Calculated properties

In the lab, CO2 (Pa-3) shows a volume of 14.82 Å³/atom (150 K, diffraction).
Q: What does DFT-PBE give for CO2 [Pna21]?
A: The volume is 7.8 Å³/atom.